DFT results

Formula & Symmetry & Case & Method & Remark & Result & observed \\
\hline
CrW₂Se₄Te₂ & No. 156 & (0001) in-plane biaxial strain of +0.75% & evGW@r2SCAN & - & theoretical smallest direct gap 0.638 eV & - \\
W₃Se₃S₂Te & No. 8 & +2.25% [100]/[010] shear strain & GFN1-xTB (tight binding) & doubtful: it relaxed to a cell whose proportions differ from the given one's by over 8% & theoretical smallest direct gap 1.322 eV & - \\
sodium thioarsenate & No. 121 & using the Ag₃AsS₄ cell parameters & HSE06 & - & theoretical smallest direct gap 3.646 eV & - \\
phenanthrene (C₁₄H₁₀) & - & at 1 GPa & r2SCAN+D4 & - & theoretical smallest direct gap 2.869 eV & - \\
tin platinum sulfide SnPtS₄ & No. 12 & - & HSE06 & - & theoretical smallest direct gap 2.394 eV & - \\
In2Al2BP5 & Cm & +2.4% biaxial strain in the (010) plane & B3LYP & - & theoretical smallest direct gap 2.079 eV & - \\
yttrium scandium gallium nitride Y₂ScGaN₄ & No. 65 & - & PBE0 & - & theoretical smallest direct gap 2.358 eV & - \\
magnesium phosphide & No. 12 & (001) in-plane biaxial strain of -2.4% & HSE06 & - & theoretical smallest direct gap 2.583 eV; energy relative to the unstrained cell 10.06 meV/atom; mean in-plane stress, positive in tension -3.498 GPa & unstrained Mg3P2 (Ia-3): band gap = 1.6 eV (approximate value) \\
yttrium disilicate & No. 227 & - & HSE12s & - & theoretical smallest direct gap 7.190 eV & - \\
cobalt iodide CoI₃ & No. 12 & -0.8% strain applied along the [010] axis & rev-vdW-DF2 & - & theoretical smallest direct gap 0.654 eV & - \\
tin monosulfide & No. 44 & - & HSE06 & doubtful & theoretical smallest direct gap 1.409 eV & SnS (α, orthorhombic): smallest direct gap = 1.3 eV \\
InB4P3Sb2 & R3m & - & vdW-DF2 & doubtful: the gap is so narrow that the bands may be crossed or inverted & theoretical smallest direct gap 0.083 eV & - \\
strontium hafnium platinum oxide Sr₂HfPtO₆ & No. 225 & - & HSE06 & - & theoretical smallest direct gap 3.736 eV; median energy of the optical transitions 9.128 eV & - \\
C2H5SbO2 & P1 & at 4 GPa & HSE06+D3(BJ) & - & theoretical smallest direct gap 4.706 eV & - \\
yttrium scandium nitride YScN₂ & No. 12 & -4.5% strain applied along the [010] axis & HSE06 & - & theoretical smallest direct gap 1.373 eV & - \\
Cd3S2Te & Cm & +1.5% biaxial strain in the (001) plane & HSE06 & - & theoretical smallest direct gap 1.397 eV; hole mass (harmonic mean over directions) 0.334 m_e; energy relative to the unstrained cell 3.118 meV/atom; mean in-plane stress, positive in tension 1.309 GPa & - \\
2H-MoTe2 & P63/mmc & +1.5% biaxial strain in the (11-20) plane & HSE06 & - & theoretical smallest direct gap 1.360 eV & MoTe2 (P63/mmc): smallest direct gap = 1.06 eV (roughly, as the A exciton's energy, at an unstated temperature, by spectroscopic ellipsometry, on exfoliated multilayer flakes) \\
ordered chalcopyrite zinc tin phosphide & - & - & r²SCAN & - & theoretical smallest direct gap 1.268 eV & band gap = 1.45 eV (298 K) \\
Pb₃Cd₂S₃Se₂ & No. 44 & using the Cd₂Hg₃S₃Se₂ cell parameters & SCAN & - & theoretical smallest direct gap 0.627 eV & - \\
cadmium bromide & - & 2D form & LDA & - & theoretical smallest direct gap 3.312 eV & - \\
stannite SnHgCu₂Se₄ & No. 121 & (001) in-plane biaxial strain of -2% & HSE06 & - & theoretical smallest direct gap 0.325 eV & unstrained SnHgCu2Se4 (stannite, I-42m): band gap = 0.17 eV (300 K, direct) \\
C5H4N2O3Se2 & P-1 & at 2 GPa & rVV10 & - & theoretical smallest direct gap 2.069 eV & - \\
In3Ga5As8 & R3m & - & HSE06 & - & theoretical smallest direct gap 0.585 eV & - \\
Ca2HfTiO6 & I4/m & at 3 GPa & LDA+U & - & theoretical smallest direct gap 3.348 eV & - \\
indium gallium phosphide In₃GaP₄ & No. 38 & (001) in-plane biaxial strain of +2.25% & r²SCAN & - & theoretical smallest direct gap 0.776 eV & In0.75Ga0.25P (P63mc): band gap = 1.6 eV (nanostructure, 10 K, photoluminescence assigned to band-to-band emission) \\
SnHg₂Cu₄GeSe₈ & No. 38 & +0.75% [010]/[100] shear strain & r2SCANh & - & theoretical smallest direct gap 0.297 eV & - \\
C₄H₃IN₂ & No. 62 & - & HSE06+D3(BJ) & doubtful: the cells may differ in a second way, such as a distortion that only some of them made, so their differences needn't come from the stated change & theoretical smallest direct gap 4.003 eV & - \\
Ga₇InTe₃Se₅ & No. 156 & - & r2SCAN50 & - & theoretical smallest direct gap 3.300 eV & - \\
rubidium copper silver selenide RbCuAg₂Se₂ & No. 12 & - & GW (G₀W₀@r2SCAN) & - & theoretical smallest direct gap 2.730 eV & - \\
Sr3VN3 & Cmcm & - & HSE06 & - & theoretical smallest direct gap 2.233 eV & - \\
SrBa₃Ge₂O₈ & No. 38 & +3% [100]/[010] shear strain & BEEF-vdW & - & theoretical smallest direct gap 2.327 eV & - \\
copper zinc zirconium sulfide Cu₂ZnZrS₄ & No. 31 & - & HSE06 & - & theoretical smallest direct gap 2.385 eV; hole mass (harmonic mean over directions) 0.927 m_e & - \\